Experiment gives bulk AgAlS2 (I-42d) a band gap of 3.13 eV (single crystal, room-temperature gap). The (100) facet of silver aluminum sulfide (space group Pna2_1) (9.9 Å slab) was studied in DFT-r2SCAN, where its computed bandgap energy equals 2.3 eV.